Compound; Space group; Case; Theory; Remark; Theoretical band gap [eV]; expt.
orthorhombic Ge₈SiC; Imm2, No. 44; (001) in-plane biaxial strain of -2.4%; r2SCAN+D3(BJ)-ATM; -; 0.00; -
zinc-blende ZnSe; F-43m, No. 216; -; HISS; -; 2.86; band gap = 2.82 eV
tetragonal GaZn₂PN₄; I-4, No. 82; -; HSE06 hybrid DFT; -; 3.86; -
orthorhombic SnGa₂Mn₆Si₃; Cmmm, No. 65; -; HSE06 hybrid DFT; doubtful: it relaxed to a cell whose proportions differ from the given one's by over 8%; 0.00; -